Simulation summary

1. Ruddlesden–Popper Sr3Ti2O7: DFT-r2SCAN softest optical mode frequency at q = 0 (negative if unstable) 85.75 1/cm, ε_∞ (isotropic average) 4.904, mean long-wavelength refractive index 2.214, birefringence (n_e − n_o) -0.044; vs expt.: electronic permittivity 4.7 (powder, infrared reflectivity fit)
2. hexagonal BaCdOSe [P63mc], (0001) biaxial strain, ε = +1.5%: DFT-r2SCAN softest optical mode frequency at q = 0 (negative if unstable) 41.85 1/cm, ε_∞ (isotropic average) 4.971, mean long-wavelength refractive index 2.229, birefringence (n_e − n_o) -0.232
3. trigonal Mg3Zn3Se4Te2 [P3m1]: DFT-r2SCAN softest optical mode frequency at q = 0 (negative if unstable) 24.72 1/cm
4. rhombohedral Pb2TeBr2 [R-3m], in the Pb2TeI2 lattice: vdW-DF3-opt2 softest optical mode frequency at q = 0 (negative if unstable) 37.08 1/cm
5. Ruddlesden-Popper Ba2ZrO4 [I4/mmm], (001) biaxial strain, ε = -1.5%: SevenNet-l3i5+D3(BJ) (machine-learned potential) softest optical mode frequency at q = 0 (negative if unstable) 83.55 1/cm
6. orthorhombic TaPd5 [Cmmm], (010) biaxial strain, ε = +0.8%: DFT-HSE06 softest optical mode frequency at q = 0 (negative if unstable) 85.55 1/cm
7. orthorhombic SrO2 [Cmcm]: DFT-r2SCAN softest optical mode frequency at q = 0 (negative if unstable) 94.40 1/cm, ε_∞ (isotropic average) 2.664, mean long-wavelength refractive index 1.632
8. rhombohedral Ti4ZrV3C4 [R3m]: PET-OMAD-S (machine-learned potential) softest optical mode frequency at q = 0 (negative if unstable) 183.5 1/cm
9. gamma-InSe, shear strain of +3.38% between the [1-100] and [11-20] directions: vdW-DF2 softest optical mode frequency at q = 0 (negative if unstable) 35.58 1/cm
10. tetragonal BeZn2CdTe4 [P-42m]: DFT-PBEsol softest optical mode frequency at q = 0 (negative if unstable) 45.27 1/cm, ε_∞ (isotropic average) 8.619, mean long-wavelength refractive index 2.936
11. cubic TiPtCuAl [F-43m]: AM05 softest optical mode frequency at q = 0 (negative if unstable) 100.0 1/cm
12. KNaZn2P2 [P4mm], on the lattice of RbNaZn2P2: DFT-r2SCAN softest optical mode frequency at q = 0 (negative if unstable) 96.02 1/cm
13. orthorhombic FePSe [Pmn21]: DFT-r2SCAN softest optical mode frequency at q = 0 (negative if unstable) 156.0 1/cm
14. MnCoNi4 [Pmm2], at 10 GPa: DFT-PBEsol softest optical mode frequency at q = 0 (negative if unstable) 115.1 1/cm
15. BaCaNi2Si2 [P4mm]: DFT-HSE06 softest optical mode frequency at q = 0 (negative if unstable) 82.58 1/cm
16. tetragonal SrIr2In2 [I4/mmm]: BEEF-vdW softest optical mode frequency at q = 0 (negative if unstable) 73.69 1/cm
17. orthorhombic Ge2Sn4SiC [Amm2]: DFT-r2SCAN softest optical mode frequency at q = 0 (negative if unstable) 47.64 1/cm
18. triclinic C2F6O3 [P-1], P = 1.5 GPa: r2SCAN+D3(BJ) softest optical mode frequency at q = 0 (negative if unstable) 44.32 1/cm
19. tetragonal Hf2Ti2CN3 [P4mm]: PET-OMat-S (machine-learned potential) softest optical mode frequency at q = 0 (negative if unstable) 109.4 1/cm
20. hexagonal Mg3BN3 [P63/m], P = 6 GPa: DFT-r2SCAN softest optical mode frequency at q = 0 (negative if unstable) 255.7 1/cm, orientation-averaged phonon thermal conductivity at 300 K 21.29 W/(m·K), basal-plane (⊥ c) lattice thermal conductivity at T = 300 K 20.73 W/(m·K), c-axis κ_lat at 300 K 22.41 W/(m·K), Tr(κ_L)/3 at 300 K with zero isotopic mass variance 22.12 W/(m·K)
21. trigonal AlAsSiSe [P3m1], +2% axial strain along [11-20] at fixed cross-section: PET-MAD-S 1.6+D3(BJ) (machine-learned potential) softest optical mode frequency at q = 0 (negative if unstable) 73.06 1/cm
22. Rh3P3I5Br [P31m]: PET-MAD-S 1.6+D3(BJ) (machine-learned potential) softest optical mode frequency at q = 0 (negative if unstable) 39.90 1/cm
23. Zr2TiSSe5 [Cm], at 0.5 GPa: r2SCAN+D3(BJ) softest optical mode frequency at q = 0 (negative if unstable) 56.18 1/cm
24. ZrIr2 [Cmmm]: DFT-r2SCAN softest optical mode frequency at q = 0 (negative if unstable) 80.71 1/cm
25. BiSAt [P21/m], +1.5% uniaxial strain along [100]: DFT (LDA) softest optical mode frequency at q = 0 (negative if unstable) 35.78 1/cm
26. orthorhombic Co3MoN4 [Pmn21]: PET-OMat-S (machine-learned potential) softest optical mode frequency at q = 0 (negative if unstable) -78.35 1/cm
27. cubic CTe2 [Pa-3], P = 6 GPa: PBEsol+D3(BJ) softest optical mode frequency at q = 0 (negative if unstable) -191.4 1/cm
28. NiAu2CuSn2 [Immm], at 8 GPa: PET-OMat-S (machine-learned potential) softest optical mode frequency at q = 0 (negative if unstable) 53.49 1/cm
29. α-PbBiVO5: DFT-r2SCAN softest optical mode frequency at q = 0 (negative if unstable) 42.38 1/cm, ε_∞ (isotropic average) 4.848, mean long-wavelength refractive index 2.202
30. triclinic In2Ga4NP4As [P1]: DFT-PBEsol softest optical mode frequency at q = 0 (negative if unstable) 62.72 1/cm
31. tetragonal Y3O4Br [P4/mmm]: DFT-r2SCAN softest optical mode frequency at q = 0 (negative if unstable) -40.40 1/cm, ε_∞ (isotropic average) 3.962, mean long-wavelength refractive index 1.990, birefringence (n_e − n_o) -0.176
32. cubic ScPtPdIn [F-43m]: DFT-r2SCAN softest optical mode frequency at q = 0 (negative if unstable) 81.00 1/cm